We ran r²SCAN on tetragonal Cu4ZrTe4 [I-42m] and found that its volume per atom is 24.8 Å³ per atom.
We ran optB88-vdW on Cu4Si [I4/m] (+2.25% uniaxial strain along [001]) and found that its volume per atom is 12.2 Å³ per atom.
When unstrained MoTe2 (P63/mmc) is measured, the volume is 24.96 Å³/atom (diffraction). We ran rVV10 on 2H-molybdenum ditelluride [P6_3/mmc] (under uniaxial strain of -1% in the [1-100] direction) and found that its volume per atom is 26.4 Å³ per atom.
When tetragonal Ba4Co2Ag2CN [I4/mmm] is calculated with HISS, the volume per atom is 24.1 Å³ per atom.
When monoclinic BaSr3Te2Br4 [Pm] is calculated with HSE06+D3(BJ), the volume per atom is 36.2 Å³ per atom.
In the lab, TiN (Fm-3m) shows a volume of 9.49 Å³/atom (diffraction). We ran LAK on TiN [P-6m2] and found that its volume per atom is 10.1 Å³ per atom.
When unstrained Cu2ZnGeSe4 (I-42m) is measured, the volume is 21.73 Å³/atom (diffraction). We ran GGA-PBEsol on stannite-type CZGSe (+2% (001) biaxial strain) and found that its volume per atom is 21.7 Å³ per atom.
When monoclinic Rb2Cs2ThO4 [C2/m] is calculated with r²SCAN, the volume per atom is 24.5 Å³ per atom.
We ran LDA on orthorhombic La2RuP [Amm2] and found that its volume per atom is 22.3 Å³ per atom.
When cubic TiTaNbIr [F-43m] (-0.5% (001) biaxial strain) is calculated with r²SCAN, the volume per atom is 16.1 Å³ per atom.
When tetragonal WPt2Cu [P4/mmm] (+1.5% (100) biaxial strain) is calculated with LDA, the volume per atom is 14.1 Å³ per atom.
When cubic WRu2Li [Fm-3m] is calculated with r²SCAN-L, the volume per atom is 13.7 Å³ per atom.
In experiments on V (Im-3m), the volume is 13.73 Å³/atom (diffraction). We ran GGA-PBEsol on V [Pm-3n] and found that its volume per atom is 13.2 Å³ per atom.
When tetragonal MoSbBi [I4/mmm] is calculated with HSE06+D3(BJ), the volume per atom is 22.9 Å³ per atom.
We ran PET-OMat-S+D3(BJ) (machine-learned potential) on monoclinic Ag2ZnSiSe2S2 [Pc] and found that its volume per atom is 22.0 Å³ per atom.
When tetragonal K3In2I5 [I4/mmm] is calculated with mBEEF, the volume per atom is 45.4 Å³ per atom.